hexagonal MgZrTe₂ [P6₃/mmc, #194]; DFT-PBEsol; mean atomic volume 24.7 A^3/atom
monoclinic CdMnTe₂ [Cm, #8]; mBJ; maximum spin magnetic moment on a single atom 4.208 μ_B
tetragonal Lu₂BiO₂ [I4/mmm, #139]; SOGGA; N(E) within ~0.2 eV of E_F 0.110 states/eV per atom
tetragonal InS [I4/mmm, #139], P = 1.5 GPa; DFT (r2SCAN); mean atomic volume 21.9 A^3/atom [lab value: InS (Pnnm) at ambient pressure: volume = 23.29 Å³/atom (diffraction)]